DFT results

| compound | symmetry | system | functional | calculated E_gap [eV] | experiment |
|---|---|---|---|---|---|
| alpha-germanium monoselenide | - | free-standing 2D crystal, 2-layer slab | HSE06@PBE | 1.41 | GeSe (Pnma): band gap = 1.26 eV (nanostructure, 4 layers, diffuse reflectance) |
| BN | F-43m | (110) surface, 7.7 Å film | revTPSS | 2.51 | bulk BN (cubic, F-43m): band gap = 6.1 eV (single crystal, indirect, absorption onset, reflectance and transmittance) |
| Al2TeS | - | sheet | optB86b-vdW | 1.22 | - |
| ordered LaNI0.5Br0.5 | - | free-standing 2D crystal | r2SCAN+D4 | 0.84 | - |
| NbSSe | #186 | free-standing 2D crystal, 4-layer slab | PW91 | 0.00 | - |
| ordered InAs0.5Sb0.5 | #156 | (11-20) face, d_slab = 4.4 Å | GGA-PBEsol | 1.49 | InAs0.5Sb0.5 (alloy, zinc blende, F-43m): band gap = 0.11 eV (film, 5 K, magneto-infrared transmission) |
| ordered Ge0.5Si0.5O2 | #113 | (100) face, d_slab = 6.5 Å | GGA-PBEsol | 3.04 | - |
| Cd2ZnCl6 | #12 | free-standing 2D crystal, 2-layer slab | LDA | 3.66 | - |
| SiS2 | - | (110) film, about 14 Å thick | GGA-PBE | 2.48 | - |
| α-molybdenum(IV) telluride | - | free-standing 2D crystal, 1 ML | optB88-vdW | 1.10 | MoTe2 (P63/mmc): optical gap = 1.1 eV (monolayer, direct) |
| SrCaTi2O6 | - | (100) film, about 8 Å thick | r2SCAN+D3(BJ)-ATM | 2.86 | - |
| zincblende gallium(III) antimonide | #216 | (110) face, d_slab = 17.3 Å | GLLB-SC | 0.79 | bulk GaSb (F-43m): band gap = 0.73 eV (298 K) |
| AgO4I | I-42m | - | HSE06@PBE | 2.07 | AgO4I (I41/a): optical gap = 1.69 eV (powder, direct, UV-vis diffuse reflectance) |
| wurtzite aluminium nitride | #186 | (11-20) face, d_slab = 9.4 Å | HSE06@PBE | 4.23 | bulk AlN (adamantine, P63mc): band gap = 6.2 eV (300 K) |
| CrSBr | Pmmn | sheet, 1 layer | MS2 | 1.62 | CrSBr (Pmmn): optical gap = 1.33 eV (film, 3 layers, 4 K, micro-photoluminescence) |
| BiSb3S3Te3 | #8 | - | HSE06@PBE | 0.83 | - |